{"formula": "Hf2ZrMoN2", "sg": "Amm2, No. 38", "xc": "PET-OMat-S (machine-learned potential)", "atomic volume [A^3/atom]": 15}
{"formula": "FeIr6Cu", "sg": "P4/mmm, No. 123", "case": "uniaxial strain ∥ [110]: -1.2%", "xc": "rVV10", "atomic volume [A^3/atom]": 14}
{"formula": "C18H22Al2O4Se2", "sg": "P-1", "case": "at 1 GPa", "xc": "r2SCAN+D3(BJ)", "atomic volume [A^3/atom]": 10, "expt.": "C18H22Al2O4Se2 (P-1) at ambient pressure: volume = 11.39 Å³/atom (163 K, diffraction)"}
{"formula": "Pb2SiGe2", "sg": "Cm, No. 8", "case": "uniaxial strain ∥ [100]: +1%", "xc": "r2SCAN", "atomic volume [A^3/atom]": 29}